## SrPtCuZn (space group R3m), +2.4% axial strain in the [1-100] direction
r2SCAN meta-GGA results
remark: without LO-TO splitting
highest-frequency Γ mode without LO–TO splitting: 223 cm^-1

## RbScS2 (space group P63/mmc)
HSE06 hybrid DFT results
remark: without LO-TO splitting
highest-frequency Γ mode without LO–TO splitting: 376 cm^-1

## CuAg2Sn (space group I4/mmm)
GGA-PBEsol results
remark: without LO-TO splitting
highest-frequency Γ mode without LO–TO splitting: 162 cm^-1

## K2TiTeO6 (space group Fm-3m)
GGA-PBEsol results
remark: without LO-TO splitting
highest-frequency Γ mode without LO–TO splitting: 809 cm^-1

## SrIn5 (space group P6/mmm)
GGA-PBEsol results
remark: without LO-TO splitting
highest-frequency Γ mode without LO–TO splitting: 132 cm^-1

## Pb2SnSe2Te (space group P-3m1), +4.5% biaxial strain in the (10-10) plane, other dimensions held
r2SCAN meta-GGA results
remark: without LO-TO splitting
highest-frequency Γ mode without LO–TO splitting: 128 cm^-1

## PdRhIn2 (space group Fm-3m)
BEEF-vdW results
remark: without LO-TO splitting
highest-frequency Γ mode without LO–TO splitting: 146 cm^-1

## In2Ga2Sb3As (space group P3m1), -1.5% biaxial strain in the (0001) plane
PET-MAD-S 1.6 (machine-learned potential) results
remark: without LO-TO splitting
highest-frequency Γ mode without LO–TO splitting: 225 cm^-1

## NbRuIrCo (space group Pmmm), +1.6% isotropic strain within the (001) plane
MACE-MPA-0 (machine-learned potential) results
remark: without LO-TO splitting
highest-frequency Γ mode without LO–TO splitting: 189 cm^-1

## InAl2As3 (space group Imm2)
GFN1-xTB (tight binding) results
remark: without LO-TO splitting
highest-frequency Γ mode without LO–TO splitting: 374 cm^-1

## Rh2AuGe (space group P4/mmm)
GGA-PBEsol results
remark: without LO-TO splitting
highest-frequency Γ mode without LO–TO splitting: 242 cm^-1

## HfZrTiS6 (space group P3m1), +1.5% axial strain in the [11-20] direction
rVV10 results
remark: without LO-TO splitting
highest-frequency Γ mode without LO–TO splitting: 342 cm^-1

## InGa3As2Sb2 (space group Amm2), at a pressure of 6 GPa
r2SCAN meta-GGA results
remark: without LO-TO splitting
highest-frequency Γ mode without LO–TO splitting: 261 cm^-1

## half-Heusler ZrRhBi
GGA-PBEsol results
remark: without LO-TO splitting
highest-frequency Γ mode without LO–TO splitting: 196 cm^-1

## ilmenite-type ZnTiO3 (space group R-3)
r2SCAN meta-GGA results
remark: without LO-TO splitting
highest-frequency Γ mode without LO–TO splitting: 705 cm^-1

## ZnO (space group P63mc), +0.5% isotropic strain within the (11-20) plane
HSE06 hybrid DFT results
remark: without LO-TO splitting
highest-frequency Γ mode without LO–TO splitting: 576 cm^-1

## CsRb2CeCl6 (space group R3)
r2SCAN meta-GGA results
remark: without LO-TO splitting
highest-frequency Γ mode without LO–TO splitting: 244 cm^-1

## HfNb2Au9 (space group P-3m1)
r2SCAN meta-GGA results
remark: doubtful: a missing or small moment may come from starting with too little spin, or none; without LO-TO splitting
highest-frequency Γ mode without LO–TO splitting: 143 cm^-1

## InAlPSb (space group Pmm2), lattice parameters set to InAlAsSb values
r2SCAN meta-GGA results
remark: without LO-TO splitting
highest-frequency Γ mode without LO–TO splitting: 363 cm^-1

## Hf5Hg (space group P4/mmm)
r2SCAN meta-GGA results
remark: without LO-TO splitting
highest-frequency Γ mode without LO–TO splitting: 142 cm^-1

## Ge3SnO8 (space group P2/m)
PET-OMAD-S (machine-learned potential) results
remark: without LO-TO splitting
highest-frequency Γ mode without LO–TO splitting: 790 cm^-1

## KBeSb (space group P63/mmc)
r2SCAN meta-GGA results
remark: without LO-TO splitting
highest-frequency Γ mode without LO–TO splitting: 499 cm^-1

## NaLuO2 (space group P63/mmc), +2% uniaxial strain along [1-100], other dimensions held
GGA-PBEsol results
remark: without LO-TO splitting
highest-frequency Γ mode without LO–TO splitting: 495 cm^-1

## Sc2TeS (space group R3m), +2% isotropic strain within the (11-20) plane
r2SCAN meta-GGA results
remark: without LO-TO splitting
highest-frequency Γ mode without LO–TO splitting: 323 cm^-1

## LaGe2NbO8 (space group I-4m2)
r2SCAN meta-GGA results
remark: without LO-TO splitting
highest-frequency Γ mode without LO–TO splitting: 885 cm^-1

## Ni3Ga (space group Pm-3m)
GGA-PBEsol results
remark: without LO-TO splitting
highest-frequency Γ mode without LO–TO splitting: 287 cm^-1

## pyrite-type TiO2
HSE06 hybrid DFT results
remark: without LO-TO splitting
highest-frequency Γ mode without LO–TO splitting: 707 cm^-1
observed: TiO2 (P42/mnm): highest zone-centre phonon 828 cm⁻¹ (300 K, polarised Raman)

## MgGeBi2 (space group I-42d)
r2SCAN meta-GGA results
remark: without LO-TO splitting
highest-frequency Γ mode without LO–TO splitting: 233 cm^-1

## Ag2Ga2STe3 (space group C2), at a pressure of 3 GPa
r2SCAN meta-GGA results
remark: without LO-TO splitting
highest-frequency Γ mode without LO–TO splitting: 342 cm^-1

## Hf4CuN2S (space group P-6m2)
PET-OMat-S (machine-learned potential) results
remark: without LO-TO splitting
highest-frequency Γ mode without LO–TO splitting: 514 cm^-1

## La3CuGe3 (space group Imm2), -3% biaxial (001) strain at constant perpendicular cell length
r2SCAN meta-GGA results
remark: without LO-TO splitting
highest-frequency Γ mode without LO–TO splitting: 251 cm^-1

## Ti3Ru (space group Immm), +1% isotropic strain within the (001) plane
r2SCAN meta-GGA results
remark: without LO-TO splitting
highest-frequency Γ mode without LO–TO splitting: 276 cm^-1